We ran r2SCAN+rVV10 on a selenium-on-sulfur substitution (site 5 of 5) in ordered Cd0.5Zn0.5S0.625Te0.375 (P3m1) (1 of 15 replaced) and found that its ΔE_sub is 0.08 eV.

When Zr2SeS (Pc) is calculated with GFN1-xTB (tight binding), the bulk modulus is 60 GPa.

We ran SOGGA on a (110)-oriented surface of Ti3Co2Cu (P4/mmm) (6.3 Å thick film) and found that its work function is 4.00 eV.

We ran AM05 on a beryllium-on-cobalt substitution in CoPt3 (Pm-3m) (1 of 8 replaced) (remark: doubtful: it includes the strain energy of another functional's geometry) and found that its ΔE_sub is -0.94 eV.

When a (100)-oriented surface of BaGa2Ge2 (I4/mmm) (4.5 Å thick film) is calculated with WC (remark: doubtful: it includes the strain energy of another functional's geometry), the surface energy γ is 0.70 J/m^2.

When a neutral palladium vacancy (next to 12 Pd) in RhPd4 (R-3m) (Pd-rich environment, 35 atoms per supercell) is calculated with r2SCAN, the E_form is 1.27 eV.

We ran r2SCAN on a neutral iridium vacancy in CaIr2SiGe (I4mm) (25-atom supercell) and found that its mean radial displacement of the defect's first coordination shell (positive outward) is -0.188 Å and its largest displacement of a host atom is 0.242 Å.

When ZrSn2TeSSe4 (Cm) is calculated with PBEsol (remark: doubtful: it includes the strain energy of another functional's geometry), the enthalpy of formation is -0.63 eV/atom.

When Mn substituting for V in V2Cl3Br3 (P-62m) (1 in 6) is calculated with rev-vdW-DF2, the density of states within about 0.4 eV of the Fermi energy is 0.610 states/eV per atom, the spin polarisation of the electronic states near the Fermi level is 81.96 %, the cell spin magnetic moment is 12 Bohr magnetons and the maximum local spin moment is 3.411 Bohr magnetons.

We ran HSE06 on a (100) film of MoCo2Pt (about 7 Å thick, with Ir for the outermost Co) and found that its density of states within about 0.2 eV of the Fermi energy is 0.446 states/eV per atom, its spin polarisation of the electronic states near the Fermi level is -3.14 % and its maximum local spin moment is 2.147 Bohr magnetons.

We ran PET-OMat-S (machine-learned potential) on FeRu3P4 (C2) (remark: doubtful: the cell and its end members may not have kept one structure) and found that its RuP–FeP mixing energy (Immm endmembers as reference) is 21.40 meV per atom.

We ran HISS on V substituting for Nb in L12 NbRu3 (Pm-3m) (1 in 8) and found that its density of states within about 0.4 eV of the Fermi energy is 0.772 states/eV per atom.

We ran PET-OMat-S (machine-learned potential) on Zr3NbN3 (Cmcm) (remark: without LO-TO splitting) and found that its highest optical phonon frequency at Γ is 555 cm^-1.

We ran PET-OMat-S (machine-learned potential) on La3CoGa3Sn2 (P-62m) and found that its softest optical mode frequency at q = 0 (negative if unstable) is 68.81 cm^-1.

When a neutral aluminum-on-indium antisite defect (site 1 of 3) in In3GaAl2As6 (Cm) (36-atom simulation cell, with respect to the elemental phases) is calculated with LDA (remark: doubtful: it includes the strain energy of another functional's geometry), the E_form is -0.50 eV.

When CdAs4 (P21/c) is calculated with r2SCAN, the length of lattice vector a is 5.497 Å, the lattice constant b is 5.552 Å, the lattice parameter c is 8.135 Å, the mass per unit volume is 5.570 g/cm³, the avg. NN distance rNN is 2.500 Å and the β angle of the conventional unit cell is 98.18 °.

When Zr7TaC4N4 (Pm) is calculated with optB86b-vdW (remark: doubtful: it includes the strain energy of another functional's geometry), the enthalpy of formation is -1.32 eV/atom.

We ran MACE-MPA-0 (machine-learned potential) on the (11-20) surface of BaFeTeO6 (P312) (7.6 Å film) and found that its surface energy γ is 0.65 J/m^2.

We ran PBEsol on the (101) surface of Mg2Au2Ag (P4/mbm) (11.9 Å film) and found that its surface energy γ is 1.01 J/m^2.

When a neutral gold vacancy (site 2 of 3) in Sr2Au4AgSn3 (P-4m2) (30-atom supercell) is calculated with LDA, the density of states within about 0.4 eV of the Fermi energy is 0.425 states/eV per atom.

When a (001)-oriented surface of TiCuB (Cmcm) (7.5 Å thick film) is calculated with BLYP, the work function is 3.72 eV.

We ran r2SCAN on a (10-10)-oriented surface of Sc3RhAl3Si2 (P-62m) (22.8 Å thick film) and found that its density of states within about 0.2 eV of the Fermi energy is 0.346 states/eV per atom.

When the (100) surface of Ni3Cu (Imm2) (3.7 Å film) is calculated with PBEsol, the magnetization M is 0.50 μB/atom.

When chalcopyrite MgSiP2 is calculated with GW (G0W0@PBE), the theoretical width of the largest electronic gap close to EF is 1.798 eV and the theoretical energy gap between occupied and unoccupied states is 1.798 eV. Measurements on MgSiP2 (I-42d) find a band gap of 2.2 eV.